First-principles data

hexagonal close-packed rhenium, [1-100] axis strained uniaxially by +1.6% by EAM (force field) -> volume 15 Å³/atom [observed: unstrained Re (P63/mmc): volume 14.71 Å³/atom (diffraction)]
ZrVN2 (No. 44) by PET-OMat-S (machine-learned potential) -> volume 11 Å³/atom
In2Ga2As3P (P3m1) by DFT-PBE -> volume 26 Å³/atom
Sr4BiSb (Cmcm) by MACE-MPA-0 (machine-learned potential) -> formation energy -0.8 eV/atom
Co3Ag (No. 47) by DFT-PBEsol -> magnetic moment 1.2 μB/atom
copper gallium oxide (CuGaO2) (No. 160), +2.4% equibiaxial strain in (10-10) by SevenNet-l3i5 (machine-learned potential) -> volume 13 Å³/atom [observed: unstrained CuGaO2 (R-3m): volume 11.32 Å³/atom (diffraction)]
PbRuAs2 (R3m) by DFT-PBEsol -> lattice constant a 4.050 Å, lattice constant c 21.01 Å, density 7.645 g/cm³, mean distance to the nearest neighbour 2.447 Å
SnPbHf2O6 (No. 38) by DFT-r2SCAN -> lowest optical phonon at the zone centre (negative if imaginary) -117.7 cm⁻¹
gallium(III) phosphide (GaP) (No. 166) by DFT-PBEsol -> volume 21 Å³/atom [observed: GaP (F-43m): volume 20.24 Å³/atom (diffraction)]
NaNbS2 (No. 194), -3.6% equibiaxial strain in (10-10) by DFT-r2SCAN (remark: without LO-TO splitting) -> highest zone-center phonon 431 cm-1
FeSi (P213), on the lattice of RuSi by DFT-PBEsol -> density of states within about 0.2 eV of the Fermi level 0.889 states/eV per atom, spin polarisation near the Fermi level -73.15 %, largest spin moment on one atom 1.145 μB
Al4PAs3 (Pmm2), -0.8% biaxial strain in the (001) plane by DFT-PBEsol -> energy relative to the unstrained cell 1.047 meV/atom, mean in-plane stress, positive in tension -0.920 GPa
W2MoSi6 (No. 21), [100] axis strained uniaxially by +4.5% by DFT-PBEsol -> longest distance from Mo to its first shell of neighbours 2.721 Å, mean transverse strain -0.777 %
LiIrGa2 (No. 225), +1.5% equibiaxial strain in (001) by rSCAN -> density of states within about 0.2 eV of the Fermi level 0.358 states/eV per atom, mean Fermi velocity 8.630 10⁵ m/s
CSi11 (No. 156) by DFT-PBEsol -> elastic constant C44 56.50 GPa, Poisson's ratio (Hill average) 0.252, Vickers hardness (empirical estimate) 8.877 GPa, longitudinal speed of sound in a polycrystal 8.572 km/s, transverse speed of sound in a polycrystal 4.938 km/s, elastic Debye temperature 618.1 K
CoAl (P213), +3.6% shear strain between [110] and [001] by DFT-PBEsol -> mean distance to the nearest neighbour 2.361 Å, shortest distance from Al to its first shell of neighbours 2.339 Å, longest distance from Al to its first shell of neighbours 2.869 Å
Pb4SnS3Se2 (No. 107) by DFT-r2SCAN -> volume 28 Å³/atom
VTaSe4 (No. 187), NM calculation by DFT-PBE (remark: doubtful) -> density of states within about 0.4 eV of the Fermi level 0.728 states/eV per atom
Cd2ZnTe3 (No. 8) by PET-MAD-S 1.6 (machine-learned potential) (remark: without LO-TO splitting) -> highest zone-center phonon 172 cm-1
Na2LiF3 (No. 164), -2% equibiaxial strain in (0001) by DFT-PBE -> energy relative to the unstrained cell 3.780 meV/atom, mean in-plane stress, positive in tension -2.272 GPa
Cr3Ru3P2 (No. 6), +2% equibiaxial strain in (010) by PET-MAD-S 1.6 (machine-learned potential) -> energy relative to the unstrained cell 14.12 meV/atom, mean in-plane stress, positive in tension 8.829 GPa
MgCoO2 (No. 26) by PET-OMat-S (machine-learned potential) -> volume 12 Å³/atom
ordered W0.5Mo0.5Te2 (No. 164), [0001] axis strained uniaxially by -1% by DFT (LDA) -> calculated smallest direct gap 0.892 eV
GaAl2Sb3 (Imm2), +2.25% uniaxial strain along [010] by MACE-MPA-0 (machine-learned potential) -> energy relative to the unstrained cell 3.154 meV/atom, uniaxial stress, positive in tension 1.492 GPa
copper antimony ditelluride (CuSbTe2) (No. 160) by DFT (LDA) -> volume 30 Å³/atom
HgZnTe2 (P-4m2), -1.5% uniaxial strain along [110] by Stillinger-Weber (force field) -> volume 31 Å³/atom
Zr4CBi4 (No. 139) by LAK -> density of states within about 0.2 eV of the Fermi level 0.579 states/eV per atom
rock-salt calcia (No. 225) by DFT (LDA) -> calculated band gap 3.5 eV [observed: band gap 6.9 eV (direct, optical)]
Cu2AlSb (No. 31) by DFT-PBE -> density 6.759 g/cm³, mean distance to the nearest neighbour 2.559 Å, lattice constant a 4.106 Å, lattice constant b 6.537 Å, lattice constant c 5.050 Å, mean distance from the Cu site to its first shell of neighbours 2.755 Å
MnFe2Ni9 (No. 164) by revPBE -> density of states within about 0.4 eV of the Fermi level 0.778 states/eV per atom, spin polarisation near the Fermi level -36.96 %, largest spin moment on one atom 3.184 μB
Na2VTeO6 (No. 146) by DFT-r2SCAN -> magnetic moment 0.0 μB/atom
TlBiI4 (No. 65) by DFT-PBEsol (remark: without LO-TO splitting) -> highest zone-center phonon 123 cm-1